Calculated properties

1. RbAgZnS2 [C2/c]: BEEF-vdW (remark: without LO-TO splitting) maximum zone-center phonon frequency (no LO-TO splitting) 304 cm^-1
2. BaZn₂InSn [I-4m2]: PET-MAD-S 1.6 (machine-learned potential) compression modulus 45 GPa
3. IrAgCu2Al4 [P3m1]: SOGGA atomic volume 15 Å³ per atom
4. RbIF₂ [P6₃/mmc]: DFT-LDA calculated E_g^dir 1.735 eV
5. CuAgHgSiTe₄ [I-4]: r²SCAN E_f -0.1 eV per atom
6. europium disilicide [I4/mmm]: HSE atomic volume 26 Å³ per atom; vs experiment: EuSi2 (P6/mmm): volume 21.24 Å³/atom (diffraction)
7. Hf2N2Se [P63/mmc]: GGA-PBEsol lowest optical phonon frequency at Γ (imaginary shown as negative) 53.65 cm^-1, average lattice thermal conductivity at 300 K 17.80 W m-1 K-1, κ_L perpendicular to c at 300 K 21.90 W m-1 K-1, phonon thermal conductivity along the c-axis at 300 K 9.610 W m-1 K-1, orientation-averaged phonon thermal conductivity at 300 K for isotopically pure material 19.44 W m-1 K-1
8. Tl3Ga3SeS2Te3 [P1], at 2 GPa: r²SCAN+D3(BJ) lowest optical phonon frequency at Γ (imaginary shown as negative) 33.71 cm^-1